Simulation summary

formula & space group & system & functional & remark & result & expt. \\
\hline
EuCa & P4/mmm & - & SevenNet-0 (machine-learned potential) & not the ground state; without LO-TO splitting & highest optical phonon frequency at Γ 112 cm⁻¹ & - \\
In$_2$NiSn & P3m1 & - & SevenNet-l3i5 (machine-learned potential) & - & E$_f$ 0.02 eV per atom & - \\
Hf$_2$TiNbN$_4$ & Pmmm & (100) biaxial strain, ε = -1% & DFT-PBEsol & - & distance from N to its farthest first-shell neighbor 2.249 angstrom; strain perpendicular to the (100) plane 0.800 % & - \\
zinc-blende ZnS & F-43m & - & PET-OMat-S (machine-learned potential) & without LO-TO splitting & highest optical phonon frequency at Γ 260 cm⁻¹ & highest zone-centre phonon = 276.9 cm⁻¹ (inelastic neutron scattering at room temperature) \\
CoAu$_2$Cu & C2/m & under biaxial strain of +2% in the (100) plane, other dimensions fixed & DFT (LDA) & - & D(E) averaged from about 0.2 eV below to about 0.2 eV above E$_F$ 1.140 states/eV per atom; Fermi-surface average of v$_F$ 2.464 10⁵ m/s; spin polarization around the Fermi energy -74.07 %; highest spin moment of any atom 1.668 μ_B & - \\
Au$_2$AlPbO$_4$ & P-6m2 & (0001) biaxial strain, ε = +2% & DFT-PBE & - & D(E) averaged from about 0.4 eV below to about 0.4 eV above E$_F$ 0.242 states/eV per atom; E$_{strained}$ − E$_{unstrained}$ 4.275 meV/atom; direction-averaged in-plane stress σ$_{ip}$ (positive for tension) 2.554 GPa & - \\
CdHgZn2S4 & P3m1 & +3% biaxial strain in the (0001) plane, other dimensions held & DFT-r2SCAN & - & mean nearest-neighbor separation 2.437 angstrom; shortest Cd–neighbor distance in the first coordination shell 2.546 angstrom; distance from Cd to its farthest first-shell neighbor 2.576 angstrom & - \\
ordered CoGe$_{0.25}$Si$_{0.75}$ & R3 & [11-20] axis strained uniaxially by +1% & DFT (LDA) & - & volume 10.7 Å³ per atom & - \\